[rVV10] monoclinic Ge3S5Se in Cm: average volume per atom = 21.0 Å³ per atom
[r2SCAN] Cu4Hg2SiGeS8 in Pm: average volume per atom = 19.6 Å³ per atom
[HSE06] CsCl-type AlIr, +2.25% (110) biaxial strain: average volume per atom = 13.7 Å³ per atom
[PBEsol] monoclinic Zn2Li2Na2SeS3 in Cm: average volume per atom = 18.5 Å³ per atom
[LDA] orthorhombic Pb3Si2C3 in Fmm2: average volume per atom = 18.2 Å³ per atom
[r2SCAN+D3(BJ)] 1T-TaTe2 in P-3m1: average volume per atom = 27.2 Å³ per atom [measured: TaTe2 (C2/m): volume 26.32 Å³/atom (diffraction)]
[PET-OMat-S (machine-learned potential)] InAl3P4 in I-42m: average volume per atom = 22.1 Å³ per atom
[HISS] hexagonal ZnZrSi in P-6m2: average volume per atom = 16.5 Å³ per atom